Calculated properties

[r2SCAN meta-GGA] Nb₂CH₂ (P3̄m1): average volume per atom = 9.3 Å³ per atom
[r2SCAN+rVV10] SnPdSe₃ (C2/m), (0 0 1) surface: ionization potential = 5.84 eV
[r2SCAN meta-GGA] Ta3GaC2 (P63/mmc): incompressibility = 244 GPa
[r2SCAN meta-GGA] Fe₇Mn₂ (P3̄m1): average volume per atom = 12.5 Å³ per atom
[RPBE] MgTi2N3 (Pnma), (010) surface (remark: on (010), with the saddle 0.12 eV below the gas): RPBE activation energy for H₂O dissociation from the gas phase = 0.00 eV
[r2SCAN meta-GGA] titanium(II) selenide (TiSe) (P6̄m2): rigidity modulus = 86 GPa, modulus of elasticity in tension = 209 GPa
[r2SCAN+rVV10] rock-salt KCl (Fm-3m), (100) surface: semilocal EA = 0.79 eV, ionization potential (semilocal DFT) = 6.60 eV [lab value: KCl (Fm-3m): electron affinity 0.413 eV, ionisation energy 8.6 eV (slow-electron absorption)]
[r2SCAN+rVV10] Cd2Pb2As3N (C2): incompressibility = 60 GPa
[r2SCAN meta-GGA] GaNi₅As₂ (Immm): magnetic moment = 0.00 μ_B/atom
[HSE06+D3] BeSnP2 (I-42d): calculated Eg^dir = 1.63 eV, calculated band-gap energy (incl. SOC) = 1.51 eV, density = 4.16 g/cm³, E_compound − E_competing phases = 5 meV atom⁻¹
[r2SCAN+rVV10] Li2ZnGeTeS3 (P1): degree of flatness of the equilibrium particle shape = 1.111, elongation of the equilibrium crystal shape = 1.07
[an estimate of Ce³⁺'s light (r2SCAN+U ΔSCF and a learned potential's force constants, scaled to measurement)] sodium yttrium oxide (NaYO₂) (R3̄m): predicted energy of the 5d–4f luminescence of Ce³⁺ = 2.44 eV
[DFT (PBEsol)] Zr8C4O3 (C2/m): density = 6.98 g/cm³, E_compound − E_competing phases = 44 meV atom⁻¹, total density of states (TDOS) at EF = 0.34 per eV per atom
[HSE06 hybrid DFT] Y2CrSbO7 (Imma), neutral O vacancy: change in total supercell magnetisation on introducing a vacancy = 0.00 μ_B
[HSE06 hybrid DFT] NaAgGa2Al8S16 (I-4m2): formation enthalpy = -1.09 eV per atom
[r2SCAN+rVV10] Sc₂GeTe₄ (C2/m): mean surface energy of the equilibrium morphology = 0.39 J m⁻², proportion of the equilibrium particle surface occupied by the dominant facet type = 36 %, degree of flatness of the equilibrium particle shape = 1.37, elongation of the equilibrium crystal shape = 1.34, ECS sphericity = 0.848, formation energy of a 5 nm nanoparticle = -0.900 eV per atom